Ru7Ni3 (P-6m2, hexagonal) | GGA-PBEsol | density of states within about 0.4 eV of the Fermi level: 1.135 states/eV per atom | spin polarisation near the Fermi level: -16.09 % | largest spin moment on one atom: 0.557 μB
WMoCr(100) surface (P4/nmm, tetragonal), film thickness 4.6 Å | HSE | calculated band gap: 0.00 eV
cubic barium stannate (Pm-3m, cubic) | HSE | volume: 14.0 Å³ per atom [experimental value: volume 13.87 Å³/atom (diffraction)]
Sr2GeO4 (Ama2), La substituting for Sr (15-fold site), 1 in 8 | HSE | calculated widest gap near the Fermi level: 2.889 eV | calculated gap between filled and empty levels: 1.257 eV | net spin moment of the cell: 1 μB | largest spin moment on one atom: 0.167 μB
platinum ditelluride (P-3m1, trigonal), Ni at the Pt position, 1 out of 9 | DFT-LDA | density of states within about 0.4 eV of the Fermi level: 0.411 states/eV per atom
Pt6Cu5Al (Cmmm) | DFT-LDA | density of states within about 0.4 eV of the Fermi level: 0.621 states/eV per atom
Ag2RuBr6 (R-3, rhombohedral) | rVV10 | lowest optical phonon at the zone centre (negative if imaginary): 30.22 cm⁻¹
Sc2Zr2Ag(110) surface (I4/mmm, tetragonal), film thickness 4.5 Å | GGA-PBEsol (remark: doubtful) | density of states within about 0.2 eV of the Fermi level: 1.405 states/eV per atom
V4SiSb2 (I4/mcm), (101) surface, 8.4 Å film | r²SCAN | mean distance to the nearest neighbour: 2.470 Å | distance between the film's outermost nuclei: 7.469 Å | shortest distance between two atoms: 2.361 Å
MnP-type nickel germanide(001) surface, film thickness 11.5 Å | DFT-LDA | calculated band gap: 0.00 eV
Nb5Pd4Au (P4/mmm), (110) surface, 7.9 Å film | HSE | density of states within about 0.2 eV of the Fermi level: 0.680 states/eV per atom
ZrRhAl2 (P4/mmm, tetragonal) | r²SCAN | lattice constant a: 3.014 Å | lattice constant c: 7.080 Å